Simulation summary

| formula | space group | system | functional | result | observed |
|---|---|---|---|---|---|
| Ag1 As1 Se4 Zn1 | I-4, No. 82 | - | GGA-PBEsol | conduction-band effective mass 0.09 m_e | - |
| Cd1 Mg2 Pb1 Se6 Zn2 | Cm, No. 8 | - | r2SCAN meta-GGA | relative permittivity εr (electronic contribution, averaged over directions) 6.193; zero-frequency electronic refractive index (directional average) 2.489 | - |
| Hg3ZnSe4 | Amm2 | at 2 GPa | HISS | calculated E_gap 0.74 eV | - |
| Ca1 Cl1 I3 Rb2 | Immm, No. 71 | - | EV93 | relative permittivity εr (electronic contribution, averaged over directions) 2.820; zero-frequency electronic refractive index (directional average) 1.679 | - |
| Ni1 Se2 | P-3m1, No. 164 | - | r²SCAN+D3(BJ) | volume per atom 18.0 Å³ per atom | Ni1 Se2 (Pa-3): volume 17.65 Å³/atom (diffraction) |
| Mo1 N5 W4 | P-6m2, No. 187 | - | vdW-DF-C09 | electronic density of states near the Fermi level (within about 0.2 eV) 0.551 states/eV per atom | - |
| C1 Si2 Sr1 Ta2 | P4/mmm, No. 123 | - | rVV10 | volume per atom 18.3 Å³ per atom | - |
| Rb3BiF6 | R3 | - | SevenNet-l3i5 (machine-learned potential) | bulk modulus K 25 GPa | - |